Relaxed structures from a DFT study of Fe on Li's site in LiNbO3 (R3c)

They can include metastable forms and reference structures, such as a clean host or a free molecule. Learned potentials proposed many of the starting structures, and made any amorphous part.

A periodic cell (FeLi37Nb38O114, charge +7, atomic moments summing to 3.7 μB), relaxed in r2SCAN with forces of up to 0.11 eV/Å left:
190
Lattice="7.7065 10.3818 4.6279 12.8441 -1.4831 -4.6279 -5.1376 11.8649 -4.6279" pbc="T T T"
Fe 7.711 10.378 -9.089
O 6.253 10.5 -7.858
O 8.531 11.584 -7.851
O 8.327 9.062 -7.849
Li 5.188 8.945 -7.033
Li 10.25 8.896 -6.99
Li 7.709 13.351 -6.987
Nb 10.289 5.942 -6.214
Nb 2.546 10.336 -6.222
Nb 7.699 10.392 -6.171
Nb 10.244 14.847 -6.22
O 12.163 2.973 -5.351
O 9.257 4.569 -5.385
O 6.793 5.745 -5.372
O 9.565 7.495 -5.388
O 6.696 9.014 -5.406
O 11.839 9.014 -5.358
O 4.275 10.136 -5.377
O -0.941 10.215 -5.351
O 9.38 10.216 -5.387
O 1.903 11.909 -5.37
O 6.984 11.93 -5.395
O 12.147 11.908 -5.368
O 4.131 13.482 -5.373
O 9.25 13.454 -5.398
O 11.939 14.628 -5.362
O 6.807 14.66 -5.364
O 11.905 17.967 -5.356
O 11.942 5.74 -5.342
O 4.425 7.399 -5.304
O 1.56 9.014 -5.335
O 9.611 16.385 -5.34
Li 10.3 3.012 -4.664
Li 7.663 7.408 -4.73
Li 0.022 11.819 -4.667
Li 5.106 11.907 -4.747
Li 12.795 16.303 -4.737
Li 2.513 7.409 -4.57
Li 12.834 7.391 -4.617
Li 10.237 11.862 -4.64
Li 7.719 16.322 -4.622
Nb 10.179 0.103 -4.005
Nb 7.7 4.353 -3.989
Nb 12.792 13.267 -3.999
Nb -2.435 13.385 -3.997
Nb 2.502 13.393 -3.986
Nb 15.364 17.664 -4.003
Nb 12.86 4.45 -3.907
Nb -0.037 8.869 -3.912
Nb 10.287 8.872 -3.926
Nb 5.139 8.953 -3.88
Nb 7.699 13.387 -3.932
Nb 10.267 17.818 -3.908
O 5.795 1.527 -3.05
O 10.979 1.527 -3.065
O 3.569 3.11 -3.059
O 8.691 3.052 -3.072
O 13.865 3.081 -3.055
O 11.166 4.237 -3.069
O 8.425 5.939 -3.085
O 3.25 6.014 -3.063
O 6.11 7.504 -3.135
O 8.569 8.709 -3.061
O 0.644 10.446 -3.062
O 16.07 10.433 -3.059
O 3.531 11.946 -3.104
O -1.606 11.969 -3.066
O 8.707 12.01 -3.089
O 16.324 13.137 -3.055
O 0.875 13.17 -3.066
O 13.572 14.859 -3.101
O 1.004 16.462 -3.063
O 3.471 17.591 -3.063
O 8.643 -0.182 -3.022
O 6.037 4.26 -3.035
O 13.52 5.988 -3.034
O 0.983 7.544 -3.037
O 11.262 7.529 -3.037
O -1.714 8.702 -3.048
O 3.472 8.735 -3.031
O 13.717 8.722 -3.036
O 10.918 10.424 -3.046
O 13.831 11.978 -3.042
O 6.031 13.143 -3.046
O 11.168 13.17 -3.036
O -1.885 14.856 -3.031
O 3.243 14.874 -3.032
O 8.383 14.904 -3.045
O 6.136 16.426 -3.044
O 11.288 16.451 -3.048
O 16.369 16.453 -3.039
O 8.611 17.625 -3.03
O 13.728 17.648 -3.045
O 10.98 19.351 -3.036
O 5.912 10.414 -2.946
Li 7.822 10.395 -2.512
Li 10.343 5.879 -2.359
Li 2.493 10.343 -2.363
Li 7.678 1.462 -2.308
Li 15.386 5.928 -2.328
Li -0.001 5.96 -2.314
Li 5.128 5.968 -2.314
Li 12.781 10.371 -2.287
Li 5.167 14.822 -2.296
Li 15.48 14.765 -2.35
Li 0.012 14.865 -2.312
Li 10.25 14.851 -2.339
Li 7.718 19.254 -2.325
Nb 7.8 7.259 -1.772
Nb 12.921 16.131 -1.766
Nb 0.071 3.034 -1.674
Nb 5.126 3.018 -1.665
Nb 17.879 7.459 -1.714
Nb 15.373 11.821 -1.661
Nb 4.943 11.881 -1.743
Nb 5.169 20.638 -1.703
Nb 10.284 2.955 -1.625
Nb 2.559 7.412 -1.596
Nb 12.846 7.411 -1.586
Nb -0.018 11.822 -1.643
Nb 10.252 11.888 -1.632
Nb 2.588 16.273 -1.641
Nb 7.703 16.319 -1.599
O 4.09 1.562 -0.788
O 9.58 4.51 -0.752
O 6.7 6.102 -0.758
O 17.307 8.982 -0.763
O 9.13 10.527 -0.814
O 17.147 11.672 -0.787
O 14.721 13.386 -0.755
O 1.862 17.924 -0.789
O 1.685 2.783 -0.736
O 6.792 2.778 -0.738
O 4.463 4.499 -0.717
O 11.847 6.046 -0.729
O 1.557 6.051 -0.74
O 4.228 7.231 -0.719
O 9.368 7.232 -0.748
O 14.532 7.227 -0.727
O 6.935 8.885 -0.725
O 12.153 8.946 -0.707
O 1.875 8.964 -0.732
O 4.127 10.514 -0.738
O 14.425 10.511 -0.705
O 11.899 11.64 -0.724
O 1.663 11.693 -0.748
O 6.763 11.737 -0.662
O 4.468 13.392 -0.736
O 9.59 13.412 -0.729
O 11.861 14.94 -0.745
O 1.569 14.959 -0.749
O 6.704 14.965 -0.721
O 4.221 16.128 -0.71
O 9.381 16.13 -0.726
O 7.017 17.871 -0.737
O 4.119 19.401 -0.741
Li 5.062 8.929 -0.058
Li 10.232 8.895 -0.097
Li 2.565 4.489 0.013
Li 7.68 4.478 -0.012
Li 15.392 8.884 0.004
Li 12.816 13.281 -0.027
Li 2.572 13.37 -0.007
Li 7.725 13.405 -0.025
Li 5.151 17.777 -0.001
Nb 10.269 5.856 0.665
Nb 5.135 5.965 0.718
Nb 2.494 10.407 0.665
Nb 7.761 10.391 0.745
Nb 12.811 10.362 0.73
Nb 5.16 14.823 0.725
Nb 10.306 14.864 0.668
O 8.681 8.955 1.528
O 6.03 10.251 1.519
O 3.476 5.749 1.601
O 5.857 7.519 1.585
O 10.946 7.453 1.593
O 3.555 9.038 1.581
O 13.848 9.02 1.599
O 11.121 10.21 1.619
O 8.455 11.909 1.587
O 6.16 13.422 1.586
O 8.613 14.644 1.597
O 5.804 16.369 1.597
Li 7.724 7.36 2.191
Li 5.101 11.862 2.169
Li 10.315 11.903 2.221
O 6.897 8.998 3.926
O 9.311 10.368 3.929
O 6.907 11.783 3.931

A periodic cell (FeLi37Nb38O114, charge +6, atomic moments summing to 1.3 μB), relaxed in r2SCAN:
190
Lattice="7.7065 10.3818 4.6279 12.8441 -1.4831 -4.6279 -5.1376 11.8649 -4.6279" pbc="T T T"
Fe 7.712 10.387 -9.072
O 8.338 9.064 -7.838
O 6.26 10.502 -7.843
O 8.546 11.581 -7.841
Li 5.141 8.909 -6.974
Li 10.284 8.886 -6.955
Li 7.71 13.354 -6.961
Nb 10.301 5.952 -6.208
Nb 2.576 10.356 -6.217
Nb 7.721 10.382 -6.157
Nb 10.25 14.839 -6.211
O 12.143 2.953 -5.365
O 9.265 4.595 -5.358
O 6.808 5.748 -5.352
O 4.461 7.488 -5.351
O 9.589 7.502 -5.385
O 6.725 9.008 -5.381
O 11.861 9.006 -5.35
O 4.274 10.212 -5.374
O 9.411 10.22 -5.384
O 1.904 11.935 -5.372
O 7.013 11.934 -5.403
O 12.189 11.915 -5.35
O 4.138 13.492 -5.365
O 9.271 13.454 -5.367
O 11.956 14.627 -5.36
O 6.82 14.656 -5.362
O 11.958 5.735 -5.342
O 1.573 9.031 -5.334
O -0.924 10.229 -5.329
O 9.614 16.377 -5.334
O 11.903 17.95 -5.332
Li 10.276 3.019 -4.661
Li 5.135 11.898 -4.714
Li 2.57 7.433 -4.612
Li 7.714 7.413 -4.613
Li 12.841 7.394 -4.6
Li 0.048 11.821 -4.64
Li 10.293 11.867 -4.626
Li 7.716 16.311 -4.607
Li 12.792 16.297 -4.633
Nb 10.193 0.115 -4.006
Nb -2.409 13.355 -3.986
Nb 2.494 13.394 -3.99
Nb 15.377 17.67 -3.992
Nb 12.854 4.443 -3.903
Nb 7.734 4.453 -3.918
Nb 0.001 8.885 -3.9
Nb 5.125 8.896 -3.912
Nb 10.302 8.879 -3.911
Nb 7.708 13.364 -3.91
Nb 12.829 13.377 -3.921
Nb 10.271 17.808 -3.896
O 10.986 1.534 -3.055
O 8.709 3.079 -3.06
O 11.167 4.254 -3.061
O 6.138 7.557 -3.05
O -1.695 8.703 -3.051
O 8.611 8.697 -3.064
O 16.068 10.428 -3.056
O 3.51 11.977 -3.072
O 0.873 13.173 -3.061
O 6.014 13.159 -3.078
O 3.467 17.614 -3.057
O 8.646 -0.165 -3.035
O 5.805 1.535 -3.04
O 3.551 3.092 -3.039
O 13.867 3.071 -3.048
O 6.023 4.257 -3.03
O 3.264 5.995 -3.029
O 8.386 5.984 -3.023
O 13.523 5.966 -3.023
O 0.997 7.536 -3.024
O 11.28 7.524 -3.033
O 3.464 8.72 -3.031
O 13.728 8.712 -3.03
O 0.67 10.443 -3.049
O 5.848 10.45 -3.026
O 10.947 10.438 -3.043
O -1.585 11.954 -3.043
O 8.679 11.983 -3.042
O 13.858 11.996 -3.025
O 11.169 13.169 -3.046
O 16.336 13.162 -3.047
O -1.896 14.841 -3.011
O 3.246 14.886 -3.024
O 8.382 14.894 -3.024
O 13.535 14.899 -3.046
O 0.991 16.439 -3.043
O 6.13 16.435 -3.019
O 11.284 16.447 -3.044
O 16.385 16.457 -3.031
O 8.612 17.618 -3.015
O 13.74 17.645 -3.048
O 10.961 19.369 -3.045
Li 7.761 10.315 -2.4
Li 5.155 14.814 -2.404
Li 7.695 1.491 -2.316
Li 10.287 5.928 -2.32
Li 15.378 5.915 -2.297
Li 0.003 5.951 -2.32
Li 5.165 5.964 -2.311
Li 2.505 10.336 -2.334
Li 12.814 10.374 -2.296
Li -0.021 14.828 -2.272
Li 10.273 14.843 -2.33
Li 15.408 14.822 -2.252
Li 7.74 19.261 -2.305
Nb 4.96 11.849 -1.759
Nb 0.143 3.043 -1.68
Nb 5.127 3.025 -1.663
Nb 17.874 7.439 -1.69
Nb 2.494 16.285 -1.706
Nb 5.191 20.666 -1.684
Nb 10.296 2.961 -1.615
Nb 2.556 7.404 -1.592
Nb 7.72 7.422 -1.61
Nb 12.847 7.413 -1.577
Nb -0.013 11.85 -1.599
Nb 10.283 11.874 -1.621
Nb 15.353 11.855 -1.639
Nb 7.706 16.319 -1.586
Nb 12.858 16.345 -1.61
O 4.108 1.551 -0.768
O 7.024 9.003 -0.765
O 17.318 8.976 -0.752
O 17.184 11.668 -0.811
O 1.867 17.922 -0.779
O 1.627 0.009 -0.688
O 1.72 2.787 -0.729
O 6.792 2.796 -0.727
O 4.452 4.49 -0.703
O 9.6 4.515 -0.728
O 1.562 6.035 -0.735
O 6.698 6.078 -0.729
O 11.858 6.05 -0.707
O 4.244 7.237 -0.697
O 9.379 7.25 -0.715
O 14.536 7.22 -0.729
O 1.879 8.944 -0.719
O 12.164 8.949 -0.701
O 4.138 10.498 -0.741
O 14.44 10.51 -0.695
O 9.213 10.55 -0.747
O 1.687 11.676 -0.735
O 11.94 11.658 -0.725
O 6.784 11.809 -0.71
O 4.511 13.383 -0.72
O 9.632 13.428 -0.743
O 14.76 13.39 -0.725
O 6.733 14.947 -0.668
O 1.598 14.969 -0.717
O 11.866 14.962 -0.714
O 9.381 16.147 -0.707
O 4.224 16.185 -0.731
O 7.029 17.875 -0.731
O 4.124 19.418 -0.737
Li 7.7 4.49 -0.057
Li 5.149 8.939 -0.075
Li 10.268 8.912 -0.053
Li 7.825 13.394 -0.108
Li 2.571 4.488 0.047
Li 15.397 8.87 0.02
Li 2.572 13.329 0.019
Li 12.861 13.323 -0.019
Li 5.175 17.876 -0.004
Nb 5.048 14.993 0.586
Nb 10.269 5.88 0.676
Nb 5.125 5.993 0.705
Nb 7.703 10.324 0.698
Nb 2.513 10.401 0.68
Nb 12.83 10.376 0.734
Nb 10.348 14.868 0.656
O 5.996 10.228 1.518
O 8.312 11.963 1.532
O 3.479 5.742 1.603
O 5.865 7.485 1.63
O 10.953 7.471 1.614
O 3.558 9.018 1.601
O 8.685 9.005 1.579
O 13.844 9.031 1.605
O 11.127 10.219 1.619
O 8.601 14.641 1.579
O 5.818 16.378 1.6
O 6.019 13.424 1.706
Li 7.752 7.382 2.235
Li 5.043 11.802 2.226
Li 10.276 11.886 2.181
O 6.9 8.996 3.938
O 6.924 11.777 3.951

A periodic cell (FeLi37Nb38O114, charge -3, atomic moments summing to 2.1 μB), relaxed in r2SCAN:
190
Lattice="7.7065 10.3818 4.6279 12.8441 -1.4831 -4.6279 -5.1376 11.8649 -4.6279" pbc="T T T"
Fe 7.598 10.368 -9.074
O 8.561 11.704 -7.674
O 8.441 8.92 -7.608
O 6.1 10.431 -7.619
Li 5.137 8.863 -6.93
Li 10.311 8.886 -6.935
Li 7.708 13.341 -6.939
Nb 10.278 5.937 -6.271
Nb 2.599 10.407 -6.277
Nb 10.287 14.819 -6.273
Nb 7.728 10.373 -6.237
O 12.153 3.023 -5.362
O 9.292 4.564 -5.369
O 6.82 5.753 -5.364
O 11.957 5.754 -5.377
O 4.457 7.474 -5.369
O 9.595 7.464 -5.359
O 1.57 9.021 -5.383
O -0.894 10.214 -5.357
O 1.882 11.922 -5.368
O 12.156 11.923 -5.369
O 4.155 13.455 -5.368
O 9.288 13.466 -5.36
O 6.826 14.652 -5.376
O 11.955 14.656 -5.359
O 9.593 16.363 -5.379
O 11.852 17.913 -5.373
O 6.725 9 -5.328
O 11.863 9 -5.349
O 4.245 10.197 -5.345
O 9.412 10.216 -5.335
O 7.02 11.92 -5.343
Li 10.284 2.963 -4.646
Li 2.572 7.43 -4.644
Li 7.714 7.408 -4.623
Li 12.847 7.4 -4.623
Li 0.015 11.86 -4.62
Li 5.145 11.861 -4.633
Li 10.285 11.87 -4.619
Li 7.72 16.306 -4.631
Li 12.842 16.322 -4.63
Nb 10.315 -0.016 -3.999
Nb 12.84 4.426 -3.964
Nb 0.027 8.898 -3.962
Nb 10.292 8.9 -3.951
Nb -2.549 13.346 -3.984
Nb 2.575 13.356 -3.957
Nb 12.859 13.354 -3.951
Nb 10.29 17.794 -3.967
Nb 15.443 17.792 -3.968
Nb 7.717 4.446 -3.948
Nb 5.159 8.895 -3.938
Nb 7.711 13.332 -3.945
O 8.591 -0.216 -3.062
O 5.82 1.539 -3.054
O 10.961 1.515 -3.053
O 3.56 3.077 -3.055
O 8.696 3.075 -3.059
O 13.833 3.078 -3.057
O 6.042 4.271 -3.052
O 11.163 4.269 -3.052
O 3.265 5.992 -3.055
O 8.399 5.979 -3.05
O 0.999 7.526 -3.063
O -1.664 8.711 -3.064
O 3.468 8.719 -3.05
O 0.69 10.432 -3.052
O 16.107 10.445 -3.064
O 3.563 11.98 -3.056
O 8.703 11.977 -3.05
O 13.828 11.975 -3.058
O 6.027 13.174 -3.056
O 11.172 13.166 -3.062
O 16.305 13.17 -3.061
O 3.262 14.889 -3.059
O 8.397 14.875 -3.053
O 13.547 14.882 -3.053
O 0.988 16.419 -3.052
O 6.13 16.405 -3.062
O 11.271 16.419 -3.06
O 16.417 16.409 -3.053
O 3.445 17.614 -3.058
O 8.605 17.597 -3.054
O 13.734 17.62 -3.07
O 13.513 5.981 -3.049
O 6.125 7.517 -3.043
O 11.263 7.522 -3.042
O 8.6 8.71 -3.046
O 13.746 8.72 -3.04
O 5.832 10.437 -3.045
O 10.967 10.428 -3.03
O -1.575 11.969 -3.036
O 0.908 13.16 -3.04
O -1.885 14.891 -3.037
O 10.959 19.314 -3.045
Li 7.717 1.455 -2.354
Li 0.009 5.939 -2.317
Li 5.146 5.923 -2.31
Li 10.279 5.918 -2.308
Li 15.402 5.918 -2.325
Li 2.572 10.382 -2.322
Li 7.715 10.376 -2.318
Li 12.849 10.378 -2.308
Li 0 14.822 -2.318
Li 5.141 14.824 -2.318
Li 10.284 14.829 -2.328
Li 15.425 14.829 -2.312
Li 7.725 19.264 -2.312
Nb 0.056 3.006 -1.692
Nb 5.132 2.957 -1.653
Nb 17.945 7.429 -1.677
Nb 12.86 16.336 -1.656
Nb 5.161 20.764 -1.663
Nb 10.289 2.953 -1.641
Nb 2.578 7.416 -1.636
Nb 7.72 7.419 -1.636
Nb 12.843 7.405 -1.646
Nb -0.027 11.872 -1.649
Nb 5.134 11.867 -1.633
Nb 10.294 11.867 -1.632
Nb 15.41 11.868 -1.633
Nb 2.573 16.319 -1.637
Nb 7.71 16.319 -1.646
O 17.26 8.97 -0.761
O 19.544 10.516 -0.785
O 6.816 11.691 -0.751
O 14.721 13.412 -0.75
O 1.672 20.606 -0.769
O 1.811 0.031 -0.688
O 4.146 1.582 -0.723
O 1.694 2.791 -0.742
O 6.808 2.775 -0.725
O 4.451 4.499 -0.748
O 9.581 4.487 -0.743
O 6.712 6.044 -0.744
O 1.586 6.051 -0.74
O 11.852 6.052 -0.718
O 4.246 7.235 -0.739
O 9.387 7.231 -0.734
O 14.512 7.23 -0.731
O 7.012 8.943 -0.73
O 12.15 8.949 -0.738
O 1.883 8.951 -0.744
O 4.152 10.496 -0.745
O 9.287 10.513 -0.734
O 14.422 10.495 -0.747
O 1.666 11.669 -0.732
O 11.962 11.695 -0.738
O 17.063 11.704 -0.718
O 4.442 13.403 -0.747
O 9.592 13.405 -0.743
O 1.579 14.939 -0.749
O 6.71 14.948 -0.748
O 11.866 14.951 -0.748
O 4.25 16.143 -0.749
O 9.379 16.133 -0.742
O 1.867 17.833 -0.734
O 7.018 17.85 -0.749
O 4.101 19.404 -0.736
Li 2.581 4.446 0.006
Li 7.704 4.439 -0.012
Li 5.132 8.893 -0.011
Li 10.279 8.891 -0.004
Li 15.416 8.909 -0.008
Li 2.562 13.342 -0.01
Li 12.852 13.349 0
Li 7.712 13.351 -0.022
Li 5.14 17.814 -0.007
Nb 10.315 14.842 0.645
Nb 5.151 5.923 0.674
Nb 10.278 5.906 0.675
Nb 2.557 10.405 0.663
Nb 7.706 10.366 0.668
Nb 12.85 10.361 0.673
Nb 5.143 14.835 0.676
O 3.466 5.751 1.567
O 10.946 7.428 1.614
O 5.824 7.466 1.57
O 3.548 9.01 1.557
O 8.704 9.009 1.555
O 13.82 9.005 1.578
O 6.012 10.216 1.561
O 11.163 10.206 1.579
O 8.383 11.905 1.593
O 6.127 13.47 1.552
O 8.61 14.66 1.568
O 5.834 16.361 1.574
Li 7.712 7.41 2.296
Li 5.147 11.87 2.277
Li 10.279 11.865 2.293

A periodic cell (FeLi37Nb38O114, charge -2, atomic moments summing to 1.1 μB), relaxed in r2SCAN with forces of up to 0.12 eV/Å left:
190
Lattice="7.7065 10.3818 4.6279 12.8441 -1.4831 -4.6279 -5.1376 11.8649 -4.6279" pbc="T T T"
Fe 7.681 10.427 -9.05
O 8.477 8.968 -7.633
O 6.099 10.403 -7.609
O 8.547 11.754 -7.617
Li 5.117 8.856 -6.916
Li 10.324 8.891 -6.923
Li 7.69 13.378 -6.916
Nb 10.263 5.947 -6.258
Nb 2.604 10.411 -6.267
Nb 10.286 14.802 -6.261
Nb 7.709 10.378 -6.22
O 9.289 4.568 -5.36
O 6.826 5.763 -5.36
O 11.952 5.753 -5.376
O 4.462 7.477 -5.371
O 9.596 7.478 -5.352
O 1.564 9.027 -5.382
O 11.856 9.02 -5.365
O -0.906 10.207 -5.354
O 1.881 11.924 -5.35
O 12.155 11.924 -5.36
O 6.823 14.652 -5.36
O 11.959 14.657 -5.356
O 9.605 16.371 -5.379
O 11.867 17.927 -5.357
O 12.16 3.026 -5.337
O 6.732 8.994 -5.313
O 4.248 10.197 -5.339
O 9.401 10.218 -5.322
O 7.005 11.922 -5.317
O 4.146 13.471 -5.344
O 9.284 13.468 -5.343
Li 10.286 2.956 -4.621
Li 2.575 7.438 -4.64
Li 7.722 7.41 -4.618
Li 12.844 7.405 -4.631
Li 0.007 11.865 -4.625
Li 5.137 11.868 -4.614
Li 10.281 11.866 -4.623
Li 7.727 16.308 -4.634
Li 12.856 16.319 -4.625
Nb 10.328 -0.034 -3.97
Nb 12.828 4.43 -3.959
Nb -2.594 13.328 -3.961
Nb 15.427 17.822 -3.95
Nb 7.719 4.438 -3.933
Nb 0.03 8.907 -3.949
Nb 5.162 8.896 -3.92
Nb 10.274 8.911 -3.927
Nb 2.575 13.345 -3.938
Nb 7.705 13.333 -3.923
Nb 12.853 13.357 -3.934
Nb 10.285 17.779 -3.948
O 5.827 1.536 -3.051
O 3.569 3.084 -3.051
O 6.039 4.272 -3.056
O 13.515 6.001 -3.053
O 1.002 7.535 -3.056
O -1.651 8.716 -3.051
O 3.469 8.722 -3.053
O 13.737 8.735 -3.053
O 0.691 10.443 -3.051
O 16.101 10.447 -3.061
O -1.587 11.986 -3.052
O 13.829 11.987 -3.052
O 0.889 13.17 -3.051
O 16.306 13.174 -3.051
O -1.898 14.909 -3.054
O 6.127 16.423 -3.05
O 11.274 16.425 -3.055
O 8.597 17.604 -3.065
O 13.744 17.623 -3.056
O 8.585 -0.217 -3.049
O 10.944 1.516 -3.023
O 8.697 3.076 -3.046
O 13.831 3.099 -3.04
O 11.16 4.275 -3.033
O 3.267 6 -3.047
O 8.398 5.982 -3.047
O 6.126 7.516 -3.032
O 11.27 7.541 -3.05
O 8.602 8.719 -3.031
O 5.828 10.439 -3.034
O 10.971 10.44 -3.026
O 3.563 11.983 -3.045
O 8.7 11.983 -3.032
O 6.025 13.179 -3.032
O 11.173 13.178 -3.047
O 3.249 14.882 -3.04
O 8.392 14.885 -3.047
O 13.546 14.891 -3.05
O 0.994 16.429 -3.044
O 16.431 16.429 -3.047
O 3.456 17.618 -3.049
O 10.952 19.308 -3.036
Li 7.724 1.453 -2.352
Li -0.01 14.828 -2.352
Li 5.146 5.921 -2.303
Li 10.28 5.929 -2.308
Li 15.401 5.916 -2.314
Li 0.001 5.95 -2.298
Li 2.575 10.379 -2.316
Li 7.712 10.381 -2.306
Li 12.849 10.384 -2.3
Li 5.134 14.83 -2.304
Li 10.278 14.833 -2.318
Li 15.437 14.838 -2.337
Li 7.731 19.27 -2.312
Nb 0.066 2.998 -1.672
Nb 5.144 2.956 -1.613
Nb 10.293 2.958 -1.627
Nb 2.583 7.412 -1.623
Nb 7.714 7.411 -1.614
Nb 12.852 7.396 -1.63
Nb 17.971 7.435 -1.642
Nb -0.003 11.875 -1.62
Nb 5.137 11.871 -1.61
Nb 10.293 11.87 -1.616
Nb 15.423 11.865 -1.611
Nb 2.569 16.315 -1.61
Nb 7.716 16.315 -1.622
Nb 12.868 16.324 -1.622
Nb 5.14 20.727 -1.646
O 1.862 0.048 -0.759
O 1.733 2.798 -0.761
O 17.266 8.99 -0.758
O 4.129 19.369 -0.752
O 4.177 1.599 -0.718
O 6.823 2.796 -0.73
O 4.463 4.508 -0.743
O 9.589 4.505 -0.726
O 6.724 6.043 -0.727
O 11.856 6.05 -0.731
O 1.595 6.057 -0.732
O 4.255 7.241 -0.733
O 9.391 7.235 -0.734
O 14.525 7.241 -0.74
O 7.013 8.942 -0.73
O 1.891 8.963 -0.744
O 12.169 8.953 -0.744
O 4.145 10.503 -0.736
O 9.284 10.514 -0.725
O 14.421 10.5 -0.742
O 19.557 10.525 -0.743
O 1.674 11.695 -0.738
O 6.814 11.685 -0.734
O 11.961 11.697 -0.729
O 17.072 11.704 -0.71
O 4.447 13.408 -0.733
O 9.593 13.41 -0.731
O 14.725 13.409 -0.739
O 1.582 14.943 -0.731
O 6.718 14.952 -0.74
O 11.869 14.956 -0.742
O 4.252 16.139 -0.74
O 9.395 16.144 -0.747
O 1.878 17.84 -0.72
O 7.02 17.848 -0.743
O 1.692 20.615 -0.741
Li 2.594 4.444 0.013
Li 7.712 4.443 0.012
Li 5.135 8.899 -0.001
Li 10.288 8.893 -0.007
Li 15.421 8.912 0.006
Li 7.713 13.347 -0.007
Li 12.856 13.348 0.014
Li 2.57 13.353 0.014
Li 5.134 17.794 0.013
Nb 5.146 5.933 0.697
Nb 10.271 5.908 0.688
Nb 2.562 10.386 0.692
Nb 7.715 10.368 0.687
Nb 12.848 10.366 0.694
Nb 5.148 14.835 0.699
Nb 10.3 14.834 0.679
O 3.471 5.761 1.576
O 5.824 7.475 1.58
O 10.968 7.459 1.574
O 3.548 9.017 1.575
O 8.706 8.994 1.561
O 13.824 9.01 1.579
O 6.021 10.212 1.572
O 11.168 10.2 1.572
O 8.393 11.896 1.605
O 6.139 13.469 1.566
O 8.607 14.682 1.572
O 5.835 16.363 1.577
Li 7.707 7.405 2.316
Li 5.145 11.872 2.3
Li 10.289 11.856 2.303

A periodic cell (FeLi15Nb16O48, charge +7, atomic moments summing to 3.7 μB), relaxed in r2SCAN with forces of up to 0.20 eV/Å left:
80
Lattice="-5.1376 -8.8986 0 -10.2753 0 0 -5.1376 -2.9662 -9.2559" pbc="T T T"
Li -15.452 -11.836 -9.238
Li -12.843 -7.386 -9.246
Nb -12.905 -10.287 -8.632
Nb -15.466 -6.054 -8.609
Nb -18.01 -10.348 -8.465
Nb -10.264 -5.938 -8.527
O -12.169 -8.841 -7.681
O -6.819 -6.114 -7.681
O -11.848 -2.841 -7.68
O -14.473 -10.581 -7.638
O -9.38 -10.594 -7.561
O -17.291 -8.829 -7.612
O -14.436 -7.275 -7.639
O -9.293 -7.312 -7.605
O -11.952 -6.112 -7.641
O -9.579 -4.412 -7.613
O -14.762 -4.417 -7.53
O -6.793 -2.884 -7.546
Li -15.399 -8.917 -7.238
Li -10.322 -8.928 -6.979
Li -7.679 -4.524 -6.94
Li -12.803 -4.419 -6.92
Nb -7.795 -7.435 -6.256
Nb -12.771 -7.326 -6.261
Nb -10.234 -3.058 -6.269
Nb -5.103 -2.899 -6.138
O -8.373 -5.853 -5.35
O -16.159 -10.348 -5.327
O -10.962 -10.274 -5.288
O -13.763 -8.823 -5.329
O -8.654 -8.763 -5.258
O -11.147 -7.587 -5.319
O -16.29 -7.521 -5.298
O -13.52 -5.905 -5.31
O -11.272 -4.34 -5.327
O -6.122 -4.285 -5.297
O -13.729 -3.161 -5.252
O -8.626 -3.127 -5.296
Li -5.111 -5.822 -4.714
Li -7.644 -1.534 -4.744
Li -10.265 -5.918 -4.604
Li -2.63 -1.528 -4.642
Nb -15.388 -8.906 -4.352
Nb -10.321 -8.833 -3.921
Nb -7.731 -4.562 -3.94
Nb -12.758 -4.413 -3.913
O -11.966 -9.033 -2.951
O -9.584 -7.338 -3.012
O -11.816 -5.816 -3.012
O -6.699 -5.829 -2.97
O -4.213 -4.752 -3.005
O -9.359 -4.641 -3.016
O -12.165 -2.914 -2.953
O -7.052 -2.893 -3.027
O -4.101 -1.323 -3.017
O -6.607 -9.041 -2.803
O -14.787 -7.624 -2.761
O -9.451 -1.214 -2.797
Li -5.096 -3.011 -2.475
Li -7.727 -7.407 -2.384
Li -10.274 -3.002 -2.384
Li -12.818 -7.351 -2.344
Nb -7.543 -1.596 -1.714
Fe -15.482 -8.94 -1.593
Nb -10.312 -5.986 -1.636
Nb -5.103 -5.824 -1.628
Nb -2.744 -1.505 -1.606
O -13.813 -8.915 -0.697
O -8.406 -8.852 -0.696
O -6.004 -7.526 -0.72
O -11.319 -7.28 -0.701
O -13.77 -6.2 -0.669
O -8.573 -6.112 -0.723
O -5.839 -4.407 -0.66
O -10.939 -4.341 -0.748
O -3.56 -2.904 -0.671
O -5.993 -1.655 -0.676
O -11.113 -1.421 -0.702
O -8.699 -2.678 -0.621
Li -12.833 -4.486 -0.018
